Simulation summary

With HSE, we obtain for scandium sulfide (Sc2S3) (space group No. 70) ([001] axis strained uniaxially by +0.8%) a cell parameter a of 7.396 Å, a b-axis lattice constant of 10.40 Å, a unit-cell parameter c of 22.27 Å, a density ρ of 2.885 g cm⁻³, an average nearest-neighbor distance of 2.554 Å and a smallest first-neighbour distance of scandium of 2.549 Å. When unstrained Sc2S3 (Fddd) is measured, the density is 2.91 g/cm³. With r²SCAN, we obtain for C40 CrSi2 ([0001] axis strained uniaxially by +1%) a cell parameter a of 4.357 Å, a unit-cell parameter c of 6.379 Å, a density ρ of 5.138 g cm⁻³, an average nearest-neighbor distance of 2.469 Å, a smallest first-neighbour distance of chromium of 2.472 Å and a maximum first-shell Cr–neighbour separation r_max of 2.520 Å. When unstrained CrSi2 (hexagonal CrSi2 type, P6222) is measured, a = 4.428, c = 6.369 Å (300 K). When unstrained CrSi2 (hexagonal, P6222) is measured, the density is 5 g/cm³ (theoretical density). With r²SCAN, we obtain for the Pd-Co-Sn compound Pd2CoSn4 (space group No. 12) (ε_biax = +3% in the (001) plane) a cell parameter a of 13.57 Å, a b-axis lattice constant of 3.790 Å, a unit-cell parameter c of 6.340 Å, a density ρ of 8.658 g cm⁻³, an average nearest-neighbor distance of 2.603 Å and a smallest first-neighbour distance of palladium of 2.717 Å. Calculations on vanadium titanium zirconium nitride (V2TiZr2N5) (space group No. 160) with r²SCAN yield a cell parameter a of 3.092 Å, a unit-cell parameter c of 36.98 Å, a density ρ of 6.545 g cm⁻³, an average nearest-neighbor distance of 2.144 Å, a smallest first-neighbour distance of vanadium of 2.111 Å and a maximum first-shell V–neighbour separation r_max of 2.133 Å. Calculations on In2Ga2BAs5 (space group Cm) (-1% uniaxial strain along [100]) with HSE yield a cell parameter a of 13.11 Å, a b-axis lattice constant of 3.978 Å, a unit-cell parameter c of 9.826 Å, a density ρ of 5.557 g cm⁻³, an average nearest-neighbor distance of 2.341 Å and a smallest first-neighbour distance of indium of 2.570 Å. With r²SCAN, we obtain for yttrium tantalum niobium germanide (Y2TaNb3Ge4) (space group No. 21) a cell parameter a of 5.701 Å, a b-axis lattice constant of 11.98 Å, a unit-cell parameter c of 5.700 Å, a density ρ of 7.913 g cm⁻³ and an average nearest-neighbor distance of 2.678 Å. Calculations on CO2 (space group No. 167) with HSE06+D3 yield a cell parameter a of 10.08 Å, a unit-cell parameter c of 12.41 Å, a density ρ of 1.605 g cm⁻³, an average nearest-neighbor distance of 1.162 Å, a smallest first-neighbour distance of oxygen of 1.162 Å and a maximum first-shell O–neighbour separation r_max of 1.162 Å. Experimentally, CO2 (solid, Pa-3) has a density of 1.563 g/cm³ (dry ice). Calculations on Ag3PS4 (space group No. 31) with r²SCAN yield a cell parameter a of 7.615 Å, a b-axis lattice constant of 6.935 Å, a unit-cell parameter c of 6.455 Å, a density ρ of 4.704 g cm⁻³, an average nearest-neighbor distance of 2.228 Å and a smallest first-neighbour distance of sulfur of 2.042 Å. In experiments on Ag3PS4 (Pmn21), a = 7.647, b = 6.858, c = 6.506 Å (diffraction, on the paper's own axes). Calculations on InGa2BP4 (space group No. 160) with r²SCAN yield a cell parameter a of 3.781 Å, a unit-cell parameter c of 37.61 Å, a density ρ of 4.161 g cm⁻³ and an average nearest-neighbor distance of 2.243 Å. Calculations on Y5TiZn6 (space group Immm) with r²SCAN yield a cell parameter a of 4.938 Å, a b-axis lattice constant of 6.921 Å, a unit-cell parameter c of 14.86 Å, a density ρ of 5.785 g cm⁻³ and an average nearest-neighbor distance of 2.881 Å. With GGA-PBEsol, we obtain for titanium vanadium oxide (Ti3VO8) (space group No. 6) a cell parameter a of 5.898 Å, a b-axis lattice constant of 3.711 Å, a unit-cell parameter c of 8.944 Å, a density ρ of 2.736 g cm⁻³, an average nearest-neighbor distance of 1.810 Å and a conventional unit-cell parameter β of 90.89 deg. With r²SCAN, we obtain for barium tantalum titanium oxide (Ba3TaTi2O9) (space group No. 164) a cell parameter a of 5.708 Å, a unit-cell parameter c of 6.998 Å, a density ρ of 7.002 g cm⁻³ and an average nearest-neighbor distance of 2.170 Å.